Formula & Space group & Case & Method & Remark & Net magnetic moment [μB per atom] & lab value \\
\hline
VOCl & - & sheet & r²SCAN & - & 0.7 & - \\
AgCuNi2O4 & P63/mmc & - & PBE+U & - & 0.2 & - \\
Zr2VRu3Si3 & Amm2 & - & SCAN & - & 0.2 & - \\
La3FeAl2O9 & Cmmm & - & LDA & - & 0.1 & - \\
HfVSe4 & - & isolated sheet, uniaxial strain εxx = +0.5%, x ∥ shortest lattice vector & PBE & - & 0.2 & - \\
Mg3FeNi8O16 & R3m & - & r²SCAN & - & 0.5 & - \\
CdMnCl4 & - & isolated sheet, +1.2% equibiaxial in-plane strain & r²SCAN & - & 0.8 & - \\
Mn3TeO6 & R-3 & -0.75% biaxial strain in the (11-20) plane & LDA+U & not the ground state & 1.5 & - \\
FeCoMnNi & Pmmm & same cell size and shape as FeCoPtNi & vdW-DF-cx & - & 1.9 & unstrained FeCoMnNi (fcc, Fm-3m): saturation moment per atom 0.19 μB (as-cast, not at 0 K) \\
Ag3Co3Sn2 & P4mm & - & PBEsol & - & 0.5 & - \\
Ni2In-type MnPtGa & - & - & PBEsol & - & 1.2 & saturation moment per atom 0.8767 μB (Ni2In type, powder, 4 K, VSM magnetometry) \\
double perovskite Ba2MnMoO6 & - & - & PBE+U & - & 0.0 & - \\